{"compound": "Sn5Ge3", "space_group": "P-43m", "method": "DFT-LDA", "remark": "doubtful", "DOS near E_F (about ±0.2 eV) [states/eV per atom]": 0.032}
{"compound": "ordered Hf₀.₅Zr₀.₅O₂", "space_group": "P2/c", "method": "GGA-PBEsol", "volume [Å^3/atom]": 14.0}
{"compound": "N₂NbZr", "space_group": "P4/mmm", "system": "-1% uniaxial strain along [110]", "method": "r²SCAN", "DOS near E_F (about ±0.2 eV) [states/eV per atom]": 0.432, "energy relative to the unstrained structure [meV per atom]": 2.054, "stress along the uniaxial loading direction (positive for tension) [GPa]": -6.046}
{"compound": "ordered SnS₀.₂₅Se₀.₅Te₀.₂₅", "space_group": "Pmm2", "method": "GGA-PBEsol", "maximum first-shell bond length around tin [Å]": 3.200}
{"compound": "NO₂RuSr", "space_group": "P4/mmm", "method": "PET-OMat-S (machine-learned potential)", "arithmetic mean of the Voigt and Reuss shear moduli [GPa]": 79.01, "VRH-averaged elastic modulus E [GPa]": 204.9, "elastic modulus C11 [GPa]": 221.4, "elastic modulus C12 [GPa]": 134.1, "elastic modulus C13 [GPa]": 92.95, "elastic modulus C33 [GPa]": 481.2}
{"compound": "C₅Ta₃W₂", "space_group": "C2/m", "system": "-1.5% biaxial strain in the (001) plane", "method": "GGA-PBEsol", "volume [Å^3/atom]": 10.5}
{"compound": "Mo₂ReSe₈W", "space_group": "Pmm2", "method": "DFT-LDA", "volume [Å^3/atom]": 19.4}
{"compound": "Li₃Zn", "space_group": "Fm3̄m", "system": "on the lattice of Li3Au", "method": "PW91", "elastic modulus C44 [GPa]": 22.88, "isotropic Poisson ratio (VRH)": 0.346}
{"compound": "In₃Ni", "space_group": "P4/mmm", "method": "GGA-PBE", "ρ_0λ within the basal plane [10⁻¹⁶ Ω m²]": 9.406, "product of resistivity and electron mean free path along the c direction [10⁻¹⁶ Ω m²]": 11.11, "isotropic Poisson ratio (VRH)": 0.403}
{"compound": "scheelite GeO₄Zr", "method": "HSE06@PBE", "calculated bandgap [eV]": 5.70}
{"compound": "ordered W₀.₅Mo₀.₅SeTe", "space_group": "P3m1", "method": "rev-vdW-DF2", "E_f [eV atom⁻¹]": -0.36}
{"compound": "defect chalcopyrite CdGa2S4", "space_group": "I-4", "method": "MACE-MPA-0 (machine-learned potential)", "elastic modulus C44 [GPa]": 32.42, "isotropic Poisson ratio (VRH)": 0.260, "v_L (polycrystal) [km s⁻¹]": 4.269, "transverse acoustic velocity v_T in polycrystalline form [km s⁻¹]": 2.430, "Θ_D (elastic) [K]": 280.4, "measured": "CdGa2S4 (phase not stated): Debye temperature = 373 K (80 K, calorimetric, effective value from heat capacity at the stated temperature)"}
{"compound": "Co₃Fe₂Mn₂Pt₇", "space_group": "P4mm", "method": "GGA-PBEsol", "E_f [eV atom⁻¹]": -0.14}
{"compound": "Ge3SiO8", "space_group": "P2/m", "method": "GGA-PBEsol", "E_f [eV atom⁻¹]": -2.03}
{"compound": "perovskite LaLuO₃", "system": "at 4 GPa", "method": "PBEsol+D3", "volume [Å^3/atom]": 14.0}
{"compound": "Hf₅N₆Nb", "space_group": "P2/m", "method": "GGA-PBEsol", "E_f [eV atom⁻¹]": -1.87}
{"compound": "O₄SiTi", "space_group": "F4̄3m", "method": "HSE", "calculated bandgap [eV]": 5.91}
{"compound": "O₂Si", "space_group": "P6₃22", "method": "BKS (force field)", "volume [Å^3/atom]": 16.9, "measured": "O2Si (P3121): volume = 12.56 Å³/atom (diffraction)"}
{"compound": "Co₂RhTa", "space_group": "P4/mmm", "method": "revPBE", "E_f [eV atom⁻¹]": -0.32}
{"compound": "Mn3Ni3Ge2", "space_group": "Amm2", "method": "GGA-PBE", "DOS near E_F (about ±0.2 eV) [states/eV per atom]": 0.928, "electron spin polarization in an energy window around E_F [%]": -10.27, "maximum site-projected spin moment [μB]": 2.241}
{"compound": "ordered Sc₀.₂₅In₀.₅Ga₀.₂₅N", "space_group": "Cmmm", "method": "GGA-PBE", "remark": "doubtful", "harmonic average of the effective mass of holes over crystal directions [m_e]": 0.555}
{"compound": "WMo", "space_group": "Cmmm", "method": "DFT-LDA", "volume [Å^3/atom]": 15.2}
{"compound": "MgSnO2", "space_group": "I4mm", "method": "r2SCAN+D3(BJ)", "volume [Å^3/atom]": 16.7}
{"compound": "Co3Ni2Si10", "space_group": "Immm", "method": "LAK", "remark": "doubtful: the k-mesh, or the interpolation on it, may be too coarse", "DOS near E_F (about ±0.4 eV) [states/eV per atom]": 0.197}
{"compound": "FeSi-type OsSi", "space_group": "P213", "system": "+2% biaxial strain in the (111) plane", "method": "MACE-MPA-0 (machine-learned potential)", "volume [Å^3/atom]": 14.0, "measured": "unstrained OsSi (P213): volume = 13.22 Å³/atom (diffraction)"}
{"compound": "MnO₇Sr₂Ti₂", "space_group": "P4̄2₁m", "method": "PBE+U", "magnetization M [μB/atom]": 0.00}
{"compound": "O₅TaV", "space_group": "Pmm2", "system": "+1.5% shear strain between [010] and [001]", "method": "DFT-LDA", "m_e* [m_e]": 2.04}
{"compound": "HfSSe", "system": "freestanding sheet, +2.4% biaxial strain in its plane", "method": "GGA-PBE", "lowest zone-centre optic mode frequency (negative when imaginary) [cm^-1]": 102.2}
{"compound": "Br₂ClCuLi₂", "space_group": "P3m1", "method": "PBE+D3(BJ)", "E_f [eV atom⁻¹]": -1.27}
{"compound": "AsBiK₆", "space_group": "P4/mmm", "method": "DFT-LDA", "arithmetic mean of the Voigt and Reuss shear moduli [GPa]": 9.69, "VRH-averaged elastic modulus E [GPa]": 24.71, "elastic modulus C11 [GPa]": 37.86, "elastic modulus C12 [GPa]": 1.31, "elastic modulus C13 [GPa]": 15.89}
{"compound": "HgSnSTe", "space_group": "Amm2", "method": "rev-vdW-DF2", "calculated bandgap [eV]": 0.00}
{"compound": "SSeSi", "system": "freestanding sheet", "method": "PET-MAD-S 1.6 (machine-learned potential)", "lowest zone-centre optic mode frequency (negative when imaginary) [cm^-1]": 171.2}